Simulation summary

[HSE06@PBE] ordered In0.5Ga0.5P (Pmn2_1), (100) face, slab thickness = 6.1 Å: computed minimum vertical band gap = 2.192 eV [experimental value: bulk In0.5Ga0.5P (alloy, F-43m): band gap = 1.9 eV (298 K, direct, random alloy (disordered Ga/In))]
[HSE06@PBE] ordered GeS0.25Se0.75 (Pmc2_1), isolated sheet, 2L: computed minimum vertical band gap = 1.655 eV
[PBE0@PBE] BN (P-6m2): computed minimum vertical band gap = 6.563 eV [experimental value: BN (hexagonal (layered), P63/mmc): smallest direct gap = 6.42 eV (film, 300 K, photocurrent excitation spectroscopy)]
[DFT-LDA] YPO4, (100) slab, ~10 Å thick, outermost O replaced by S: computed minimum vertical band gap = 2.624 eV
[HSE06@PBE] In2TeSe (Cm), sheet, 2 layers: computed minimum vertical band gap = 1.496 eV
[HSE06@PBE] Ge2N2O (Cc): computed minimum vertical band gap = 4.322 eV
[PBE+D3(BJ)] InGaAlAs3 (indium gallium aluminum arsenide) (Imm2): computed minimum vertical band gap = 0.510 eV
[r2SCAN meta-GGA] SnGeSSe (R3m), (11-20) surface, 4.0 Å film: computed minimum vertical band gap = 1.732 eV
[DFT-LDA] SiO2 (I-4): computed minimum vertical band gap = 5.718 eV [experimental value: SiO2 (P42/mnm): optical gap = 8.75 eV (single crystal, 290 K, optical absorption threshold)]
[DFT (PBEsol)] InScO3 (C2/m), (001) surface, 6.6 Å film: computed minimum vertical band gap = 2.899 eV
[MS2] LiZnN (lithium zinc nitride) (F-43m): computed minimum vertical band gap = 0.466 eV [experimental value: band gap = 1.98 eV (photoacoustic spectroscopy)]
[HSE03] PbCl2-type BaF2, (001) face, slab thickness = 12.0 Å: computed minimum vertical band gap = 7.396 eV [experimental value: bulk BaF2 (fluorite, Fm-3m): smallest direct gap = 11.0 eV (single crystal, Γ15-Γ1 interband transition, above exciton peak, reflection spectra)]
[PBE0@PBE] 1T-HfS2, isolated sheet, thickness 1 layer: computed minimum vertical band gap = 3.832 eV
[DFT (PBE)] Rb4PCl (Pmn21), (100) surface, 8.0 Å film (remark: doubtful: the gap is so narrow that the bands may be crossed or inverted): computed minimum vertical band gap = 0.081 eV
[r2SCAN meta-GGA] ordered Mg0.2Zn0.8O (C2/m), (100) face, slab thickness = 13.0 Å (remark: doubtful: the gap is so narrow that the bands may be crossed or inverted): computed minimum vertical band gap = 0.135 eV [experimental value: Mg0.2Zn0.8O (alloy, Fm-3m): smallest direct gap = 4.73 eV (film, abstract says band gap)]
[vdW-DF2] ordered Ga0.2Al0.8Sb (Imm2), (100) face, slab thickness = 4.4 Å: computed minimum vertical band gap = 1.554 eV [experimental value: Ga0.2Al0.8Sb (alloy, F-43m): band gap = 1.49 eV (300 K, cast ingot, p-type 8.6e17 to 2.8e18 cm-3, optical)]